First-principles data

We ran HSE06 on ordered Cs₀.₅Rb₀.₅InO (space group Cm, No. 8) and found that its computed widest gap near the Fermi level is 1.314 eV and its computed gap between filled and empty levels is 1.314 eV.
When Ge_Al in LiAlSe₂ (lithium aluminum diselenide) (space group I4̄2d, No. 122) (10% Ge) is calculated with mTASK, the computed widest gap near the Fermi level is 2.155 eV and the computed gap between filled and empty levels is 0.657 eV. Experiment gives undoped LiAlSe2 (Pna21) a band gap of 3.6 eV (powder, optical band gap).
We ran LDA on Ga_B in a sheet of AgBSe₂ (1 in 8) and found that its computed widest gap near the Fermi level is 1.530 eV and its computed gap between filled and empty levels is 1.530 eV.
We ran LDA on Hf_Bi (site 2 of 2) in ordered BiOCl₀.₅Br₀.₅ (space group P4mm, No. 99) (1 in 8) and found that its computed widest gap near the Fermi level is 2.447 eV and its computed gap between filled and empty levels is 0.000 eV.